Calculated properties

When Sc<sub>2</sub>RuCd<sub>2</sub> (I4/mmm) is calculated with DFT-PBEsol, the volume per atom is 19.0 Å3/atom. When Ti<sub>4</sub>TaWAl<sub>6</sub> (C2/m) is calculated with DFT-HSE06, the volume per atom is 15.9 Å3/atom. When NaLiScMnSe<sub>4</sub> (P2/m) is calculated with PET-OMat-S (machine-learned potential), the volume per atom is 21.5 Å3/atom. When WMn2 (Fd-3m) is calculated with r²SCAN+rVV10, the volume per atom is 12.0 Å3/atom. We ran MACE-MPA-0 (machine-learned potential) on PdAu<sub>2</sub>InSb (P3m1) (remark: doubtful: it relaxed to a cell whose proportions differ from the given one's by over 8%) and found that its volume per atom is 21.9 Å3/atom. When Sr<sub>3</sub>Sc<sub>2</sub>O<sub>6</sub> (I4/mmm) ((001) biaxial strain, ε = +1.2%) is calculated with rigid-ion Morse (force field), the volume per atom is 15.7 Å3/atom. We ran DFT-PBEsol on ordered Mg<sub>0.25</sub>Cd<sub>0.75</sub>S<sub>0.5</sub>Te<sub>0.5</sub> (Fmm2) and found that its volume per atom is 28.7 Å3/atom. When ordered Hg<sub>0.25</sub>Zn<sub>0.5</sub>Cd<sub>0.25</sub>S<sub>0.25</sub>Se<sub>0.75</sub> (Cm) is calculated with Stillinger-Weber (force field), the volume per atom is 24.5 Å3/atom. When ZrTaNb2N4 (P3m1) is calculated with DFT-r2SCAN, the volume per atom is 10.9 Å3/atom. We ran SevenNet-0+D3(BJ) (machine-learned potential) on ordered Hf<sub>0.25</sub>Zr<sub>0.75</sub>Cl<sub>2</sub> (R3m) and found that its volume per atom is 21.3 Å3/atom. We ran rev-vdW-DF2 on fluorine (Fmmm) (at 2 gigapascals) and found that its volume per atom is 12.9 Å3/atom. When Ba2Zn2AsSbF2 (P4mm) (-1% uniaxial strain along [100]) is calculated with DFT (LDA), the volume per atom is 21.1 Å3/atom. When ordered Mg<sub>0.75</sub>Hg<sub>0.25</sub>S (P-43m) ((110) biaxial strain, ε = +2%) is calculated with MACE-MPA-0 (machine-learned potential), the volume per atom is 24.7 Å3/atom. We ran EAM (force field) on Ag3Al5 (P2/m) (remark: doubtful: it relaxed to a cell whose proportions differ from the given one's by over 8%) and found that its volume per atom is 16.7 Å3/atom. When MgCrTeO<sub>6</sub> (P312) is calculated with SevenNet-l3i5 (machine-learned potential), the volume per atom is 11.4 Å3/atom. We ran PET-MAD-S 1.6 (machine-learned potential) on Li<sub>2</sub>CuSn (F-43m) and found that its volume per atom is 15.2 Å3/atom. Measurements on it find a volume of 15.49 Å³/atom (diffraction).